Computed values

DFT-PBEsol run on BaGa4Se7 in Pc, #7 finished: unit-cell parameter a = 7.616 Å, unit-cell parameter b = 6.501 Å, c = 14.654 Å, β = 121.08 ° [experiment: a = 7.625, b = 6.511, c = 14.702 Å (X-ray diffraction, on the paper's own axes)]
rev-vdW-DF2 run on C4CdK2N4 in Fd-3m, #227 finished: unit-cell parameter a = 12.840 Å [experiment: a = 12.84 Å (spinel)]